DFT results

Compound  Space group  System  Functional  V/N [A^3/atom]  lab value
Ga3AsSb2  Imm2  -  MACE-MPA-0 (machine-learned potential)  27.7  -
Sc4In2AlN7  R3m  -  PET-OMat-S (machine-learned potential)  11.5  -
Zr2SrBaO6  I-42m  -  MACE-MPA-0 (machine-learned potential)  14.9  -
InScY6N8  C2/m  -  PET-OMat-S (machine-learned potential)  14.1  -
MoZrN2  R-3m  -  PBE+rVV10L  11.0  -
GeSiO4  I-4  -0.75% biaxial strain in the (110) plane  PBE  15.7  -
GaAl3N4  Pm  -  r²SCAN  10.6  -
rutile MoO2  -  pressure: 5 GPa, input structure: P-421m  PBE  11.4  MoO2 (P42/mnm) at ambient pressure: volume = 11.02 Å³/atom (diffraction)
Pb6S5Se  P-3m1  -2.4% biaxial strain in the (0001) plane  PBE  26.8  -
CoSb6S2  P-62m  -  r²SCAN  24.0  -
CrLaGe3  P63/mmc  -3% uniaxial strain parallel to [11-20]  PET-OMat-S (machine-learned potential)  19.0  unstrained CrLaGe3 (P63/mmc): volume = 19.20 Å³/atom (295 K, diffraction)
InAl2Sc3N6  P-1  P-1 atomic arrangement with 43% mixed pairs  PBEsol  10.5  -